Simulation summary

formula & symmetry & functional & average volume per atom [Å3/atom] & expt. \\
\hline
CsTlHfO3 & I4mm & HSE06 hybrid DFT & 23.1 & - \\
NaLaS2 & R-3m & r2SCAN+rVV10 & 25.1 & - \\
HfNi4Ir & F-43m & r2SCAN meta-GGA & 12.4 & - \\
K$_{2}$MoCl$_{6}$ & I4/mmm, no. 139 & r2SCAN+rVV10 & 25.8 & K2MoCl6 (Fm-3m): volume 26.55 Å³/atom (diffraction) \\